DFT results

Within LDA, C9H5N [P-1] (remark: doubtful) is found to have an average electron effective mass of 2.04 m_e.
CuAg [P21/m] (uniaxial [001] strain of +1.5%, laterally clamped) was studied in EAM (force field), where its strain energy E_s equals 1.710 meV per atom and its σ_uniaxial (tensile > 0) equals 2.449 GPa.
Within MACE-MPA-0 (machine-learned potential), AlGa3N2As2 [Pm] is found to have a formation enthalpy of -0.30 eV atom⁻¹.
Within PBEsol, Ba4SbTe2I [I4/mmm] is found to have a mean atomic volume of 42.6 Å³/atom.
Within MS-B86bl, MnPtPdTe6 [P312] (remark: doubtful: it includes the strain energy of another functional's geometry) is found to have a formation enthalpy of -0.36 eV atom⁻¹.
Within MGGAC, Ga2In3P4As [I-4m2] is found to have a calculated VBM–CBM gap of 1.78 eV.
Within CHGNet 0.3.0+D3(BJ) (machine-learned potential), C7H4Cl2O [P21] is found to have a mean atomic volume of 11.8 Å³/atom. As measured, C7H4Cl2O (P21) has a volume of 12.56 Å³/atom (120 K, diffraction).
Within LAK, TiVGe2 [Pmm2] (+3% biaxial strain in the (100) plane, other dimensions held) is found to have a DOS within ~0.2 eV of E_F of 0.621 states/eV per atom and a Fermi-surface average of v_F of 4.477 10⁵ m/s.